{"formula": "Ba4CaV5O15", "sg": "P4/m", "xc": "PBE+U", "volume [Å³ per atom]": 12.6}
{"formula": "Zr6MnTe2", "sg": "P-62m", "case": "-3% biaxial strain parallel to (10-10)", "xc": "DFT (PBE)", "electronic density of states near the Fermi level (within about 0.2 eV) [states/eV per atom]": 0.877, "near-E_F spin polarization [%]": -16.21, "maximum spin magnetic moment on a single atom [μB]": 0.963, "strain energy [meV per atom]": 22.00, "average in-plane stress (σ_xx + σ_yy)/2 (tensile > 0) [GPa]": -5.714}
{"formula": "HfZr3Si8", "sg": "C222", "xc": "PET-MAD-S 1.6 (machine-learned potential)", "VRH shear modulus G [GPa]": 85.13, "VRH-averaged elastic modulus E [GPa]": 207.1}
{"formula": "Pt2NBr", "sg": "P-4m2", "xc": "DFT (PBEsol)", "remark": "doubtful", "lattice parameter c [Å]": 6.690, "mean bond length between the Br site and its 4 nearest neighbours [Å]": 2.576}
{"formula": "MnFeBr4", "case": "two-dimensional crystal", "xc": "DFT (PBEsol)", "density of states at the Fermi energy [states/eV per atom]": 0.878, "near-E_F spin polarization [%]": -100, "maximum spin magnetic moment on a single atom [μB]": 4.342}
{"formula": "cubic PbTiO3", "sg": "Pm-3m", "case": "started as Pm-3m", "xc": "DFT-LDA", "VRH shear modulus G [GPa]": 105.8, "VRH-averaged elastic modulus E [GPa]": 271.3, "total energy with respect to the P4mm structure [meV per atom]": 17.44, "Poisson's ratio ν_H in the Hill approximation": 0.282, "longitudinal sound velocity v_l (polycrystalline) [km s⁻¹]": 6.366, "measured": "PbTiO3 (P4mm): Young's modulus 81 GPa (298 K); PbTiO3 (tetragonal perovskite, P4mm): Poisson's ratio 0.2"}
{"formula": "bcc Pt", "xc": "GFN1-xTB (tight binding)", "ΔE vs. FCC [meV per atom]": 5.36}
{"formula": "SiC", "sg": "Imm2", "xc": "AM05", "calculated band gap [eV]": 0.00, "measured": "SiC (6H, P63mc): band gap 3.03 eV (300 K)"}
{"formula": "Ga7AlSb2As6", "sg": "R3", "xc": "DFT (PBE)", "volume [Å³ per atom]": 23.5}
{"formula": "Co3Au3Sn2", "sg": "Amm2", "case": "-2% strain applied along the [100] axis", "xc": "DFT (PBEsol)", "volume [Å³ per atom]": 16.2}
{"formula": "Sn2SSe2Te", "sg": "P3m1", "case": "lattice parameters set to Mo2SSe2Te values", "xc": "r2SCAN meta-GGA", "electronic density of states near the Fermi level (within about 0.2 eV) [states/eV per atom]": 0.447}
{"formula": "B2 CoFe", "case": "-2.4% biaxial strain parallel to (001)", "xc": "MEAM (force field)", "remark": "without LO-TO splitting", "top zone-centre optical mode [cm⁻¹]": 297}
{"formula": "Bi3SbTe6", "sg": "R3m", "xc": "GFN1-xTB (tight binding)", "volume [Å³ per atom]": 30.2}
{"formula": "BaY2Mn2O7", "sg": "I4/mmm", "xc": "PBE+U", "volume [Å³ per atom]": 12.9}
{"formula": "Na4Au2SbAs", "sg": "Amm2", "case": "-0.75% biaxial strain in the (100) plane", "xc": "PET-OMAD-S (machine-learned potential)", "volume [Å³ per atom]": 23.4}
{"formula": "CdCoBr4", "case": "two-dimensional crystal, strained +2% along both in-plane axes", "xc": "DFT (PBE)", "electron affinity (EA) [eV]": 5.73}
{"formula": "CaCN2", "sg": "R-3m", "xc": "SCAN", "calculated smallest direct gap [eV]": 4.732}
{"formula": "MgGeO2", "sg": "P4mm", "xc": "LDA (VWN)", "calculated smallest direct gap [eV]": 2.117}
{"formula": "wurtzite InN", "sg": "P63mc", "xc": "HSE06 hybrid DFT", "calculated band gap [eV]": 0.71, "measured": "band gap 0.7 eV (wurtzite, 298 K, approximate)"}
{"formula": "half-Heusler LuNiBi", "sg": "F-43m", "xc": "r2SCAN meta-GGA", "ΔE_f [eV per atom]": -0.70}
{"formula": "C54 NbSi2", "xc": "r2SCAN meta-GGA", "electronic density of states near the Fermi level (within about 0.2 eV) [states/eV per atom]": 0.284}
{"formula": "AgSbBr4", "case": "sheet", "xc": "DFT-LDA", "remark": "doubtful", "hole effective mass m_h* harmonically averaged over directions [m₀]": 0.953}
{"formula": "C16 Zr2Ni", "sg": "I4/mcm", "xc": "r2SCAN meta-GGA", "unit cell dimension a [Å]": 6.469, "lattice parameter c [Å]": 5.244, "ρ_calc [g cm⁻³]": 7.298, "nearest-neighbor distance averaged over all atoms [Å]": 2.708, "measured": "a = 6.483, c = 5.267 Å (CuAl2 (C16) type, 298 K), density 7.234 g/cm³ (single crystal, 293 K)"}
{"formula": "Ta2O5", "sg": "Cmmm", "case": "(100) in-plane biaxial strain of +2%, no out-of-plane cell relaxation", "xc": "HSE06@PBE", "calculated smallest direct gap [eV]": 4.410, "measured": "unstrained Ta2O5 (Amm2): band gap 4.0 eV (powder, diffuse reflectance)"}